Hf2In2C [R-3m], -1.5% biaxial strain in the (0001) plane / PET-OMat-S (machine-learned potential) / cell volume per atom: 19 Å³ per atom
Co6BSiGe [P-6, No. 174], ferromagnetic / PBEsol / cell volume per atom: 10 Å³ per atom
Na2CuSbS4 [Amm2, No. 38] / PET-OMat-S (machine-learned potential) / cell volume per atom: 26 Å³ per atom
KSb [P2_1/c, No. 14] / r2SCAN / cell volume per atom: 39 Å³ per atom; vs measured: volume 37.39 Å³/atom (diffraction)
Rb3RhO4 [I4/mmm, No. 139] / MACE-MPA-0 (machine-learned potential) / cell volume per atom: 21 Å³ per atom
paraelectric BaAl2O4 / r2SCAN / cell volume per atom: 15 Å³ per atom; vs measured: volume 14.82 Å³/atom (diffraction)
Mg5TeSe4 [Immm, No. 71], biaxially strained by +1% in the (100) plane / PBEsol / cell volume per atom: 22 Å³ per atom
Sm2Ir3PdSi4 [P-4m2, No. 115] / HSEsol / cell volume per atom: 17 Å³ per atom
Sr2CaBi2 [Cmc2_1, No. 36] / r2SCAN (remark: doubtful: it relaxed to a cell whose proportions differ from the given one's by over 8%) / cell volume per atom: 40 Å³ per atom
NbTi2O6 [P-31m, No. 162] / mBEEF / cell volume per atom: 11 Å³ per atom
VFe3PtNi [Pmm2, No. 25], at 2.5 GPa / MACE-MPA-0 (machine-learned potential) / cell volume per atom: 12 Å³ per atom
CaHfN2 [R-3m], R-3m order / PBEsol / cell volume per atom: 13 Å³ per atom
W3Ru4Ti [I4/mmm, No. 139] / HSE06 / cell volume per atom: 15 Å³ per atom
Ti2Pt3 [Cmcm], +0.8% uniaxial strain along [001] / r2SCAN / cell volume per atom: 16 Å³ per atom
C38-type MnAlGe, [100] axis strained uniaxially by -1% / r2SCAN (remark: doubtful) / cell volume per atom: 15 Å³ per atom; vs measured: unstrained MnAlGe (P4/nmm): volume 15.15 Å³/atom (diffraction)
CdGd3O [R-3m, No. 166], [0001] axis strained uniaxially by -3% / r2SCAN / cell volume per atom: 22 Å³ per atom